Calculated properties

Crystal; Space group; System; lab value; Method; Remark; Result
Mg₂Ir₃Zn₃; Amm2, orthorhombic; -; -; SCAN+rVV10; -; mean density of states in a window of roughly ±0.2 eV centred on EF 0.487 states/eV per atom
SrLaCuSe₃; P2₁/m, monoclinic; -; -; PET-OMAD-S (machine-learned potential); -; cell volume per atom 26.7 Å^3/atom
GeS(112̄0) slab; R3m, rhombohedral; 11.3 Å thin film; GeS (orthorhombic (GeS-type, Pnma)): ionisation energy = 5.7 eV (photoemission); PBEsol+SOC; -; ionization energy 4.88 eV
La4In2O; I4/mmm; (100) surface, 4.9 Å film; -; HSE03; -; mean density of states in a window of roughly ±0.2 eV centred on EF 0.837 states/eV per atom
Ag₂ZnSiS₄(110) slab; Pmn2₁, orthorhombic; 10.0 Å thin film; -; optB88-vdW; doubtful: it includes the strain energy of another functional's geometry; surface formation energy 0.41 J/m2
Zr2PdNiGe4; Pm; Sb substituting for Ge (next to 3 Ge, 2 Ni, 2 Pd and 2 Zr), 1 in 16; -; DFT-PBEsol; -; mean density of states in a window of roughly ±0.4 eV centred on EF 0.399 states/eV per atom
GaAlS₃(010) slab; Pnma, orthorhombic; 5.3 Å thin film; -; vdW-DF2; doubtful: it includes the strain energy of another functional's geometry; surface formation energy 0.33 J/m2
Mg₅Ta₃N₈; R3̄m, rhombohedral; neutral Mg vacancy (site 1 of 3), supercell of 32 atoms; -; r2SCAN+D3(BJ)-ATM; -; mean density of states in a window of roughly ±0.4 eV centred on EF 0.017 states/eV per atom
CdHg₂ZnTe₄; P4̄2m, tetragonal; neutral antisite Zn on the Hg sublattice, 32-atom cell, μi = μi(pure element); -; SOGGA; doubtful: it includes the strain energy of another functional's geometry; E_f -0.26 eV
FrCuCl3; C2/c; -; -; HISS; doubtful; calculated largest energy gap near the Fermi level 3.498 eV
BaPd₂P; I4₁/amd, tetragonal; Zn-for-Pd substitution, 1 out of 16; -; MACE-MPA-0 (machine-learned potential); -; substitution energy E_sub 0.23 eV
La₂Hf₃O₉; I23, cubic; In-for-Hf substitution, 1 out of 6; -; DFT-PBEsol; -; "calculated largest energy gap near the Fermi level 2.917 eV; calculated HOMO-LUMO energy gap ΔEHL 0.000 eV"
Ti4Rh5Al; P4/mmm; (110) surface, 4.1 Å film; -; DFT-r2SCAN; -; electron work function 4.34 eV
InAl₄P₄As; Imm2, orthorhombic; -; -; MACE-MPA-0 (machine-learned potential); without LO-TO splitting; ω_max(Γ) 435 cm-1
Ti₂V₂GeSi; P4mm, tetragonal; Hf-for-vanadium substitution, 1 out of 8; -; DFT-r2SCAN; -; mean density of states in a window of roughly ±0.4 eV centred on EF 0.598 states/eV per atom
HfPdCu(110) slab; P4/mmm, tetragonal; 4.7 Å thin film; -; OFR2; -; electron work function 4.12 eV